Computed values

formula & functional & enthalpy of formation [eV/atom] & experiment \\
\hline
W5Si3-type Cr$_{5}$Si$_{3}$ & DFT (r2SCAN) & -0.19 & formation enthalpy = -211.4 kJ/mol (298 K) \\
gadolinium orthoferrite (GdFeO3) & r2SCAN+D4 & -2.81 & formation enthalpy = -1360 kJ/mol (298.15 K, solid-state electrochemical cells and DSC) \\